Calculated properties

Mg4VO5 (I4/m) (temperature: 300) was studied in Boltzmann equation in PET-OMat, on a structure that the potential relaxed and DFT didn't, where its mode-averaged relative phonon linewidth ⟨Γ/ω⟩ (MLFF + BTE, 300 K) equals 0.96 %, its relative coherence contribution to the lattice thermal conductivity at room temperature (BTE, machine-learned potential) equals 2.74 %, its proportion of heat-carrying phonon scattering due to 4-phonon interactions at room temperature (Peierls-Boltzmann equation, machine-learning force field) equals 7.2 % and its MFP below which phonons contribute 50% of κ_lat at room temperature (ML potential, BTE) equals 41.4 nm.
Mg2Sr2Zn15 (R-3m, no. 166) was studied in r2SCAN with the coupling to phonons, where its Sommerfeld coefficient γ (r2SCAN, SOC-corrected where applicable) equals 23.25 mJ/(mol K²).
Within HSE06 hybrid DFT, SrSn(AsO4)2 (C2/m) is found to have a calculated bandgap energy of 4.64 eV.
Mg3N4W (Pmn21, no. 31) was studied in r2SCAN meta-GGA, where its lattice thermal conductivity κa at room temperature from r2SCAN BTE calculations equals 38.73 W m⁻¹ K⁻¹, its κph(300 K) parallel to b from the Peierls–Boltzmann equation at the r²SCAN level equals 31.68 W m⁻¹ K⁻¹, its c-axis phonon thermal conductivity κph at room temperature (Boltzmann transport equation, r²SCAN meta-GGA) equals 41.81 W m⁻¹ K⁻¹, its Λ at κ_cum/κL = 0.5 (r2SCAN phonon BTE, 300 K) equals 207.2 nm, its average lattice thermal conductivity κL at room temperature without isotope scattering (Boltzmann transport equation, r2SCAN) equals 38.80 W m⁻¹ K⁻¹ and its r2SCAN BTE 4ph share of heat-carrying phonon scattering at room temperature equals 2.2 %.
In experiments on CuCrSe2 (R3m), the volume is 18.89 Å³/atom (diffraction). CuCrSe2 (copper chromium diselenide) (R3m, no. 160) was studied in r2SCAN meta-GGA, where its average volume per atom equals 19.1 A^3/atom.
The (103) surface of LaZnAl3 (I4mm) was studied in r2SCAN meta-GGA, where its surface energy γ equals 1.15 J/m².
Within r2SCAN, from the optical spectrum, AlCuTb (P-62m, no. 189) is found to have a plasma frequency of the conduction electrons of 3.59 eV.
Within r2SCAN+rVV10, CdHg2S2Se (Imm2, no. 44) is found to have a ρ of 6.86 g/cm3, a ΔE vs. competing phases of 43 meV per atom and a cohesive energy Ec of 2.33 eV per atom.
Within r2SCAN meta-GGA, Li3Pd4Cu2 (P-3m1) is found to have a formation enthalpy of -0.28 eV per atom.
Within Boltzmann equation in r2SCAN, Lu2Hf2O7 (lutetium hafnate) (C2/m, no. 12) is found to have a ratio of coherence conductivity κc to total lattice thermal conductivity κL at room temperature (BTE with the r2SCAN functional) of 8.03 %, a κL anisotropy (max/min) at room temperature from the r²SCAN phonon BTE of 1.17, a κ_lat along the lowest-conductivity axis (T = 300 K, r²SCAN) of 3.97 W m⁻¹ K⁻¹, a mean ratio of phonon line width to phonon frequency at room temperature (DFT-BTE, r2SCAN) of 4.19 % and a directionally averaged lattice thermal conductivity κL at room temperature from the r2SCAN phonon BTE of 4.24 W m⁻¹ K⁻¹.
Within r2SCAN meta-GGA, Al5FeHf (P4/mmm, no. 123) is found to have a site magnetic moment (max.) of 1.27 μB, a magnetization of 0.00 T, a magnitude of the spin polarisation P at the Fermi energy of 0.00 % and a lowest energy among non-FM spin configurations, referenced to FM of -35 meV per magnetic atom.
Experimentally, CuWO4 (P-1) has a density of 7.79 g/cm³ (distorted wolframite, single crystal, X-ray density, X-ray diffraction). Within r2SCAN+U, triclinic copper(II) tungstate is found to have a ρ of 7.73 g/cm3 and a ΔE vs. competing phases of -7 meV per atom.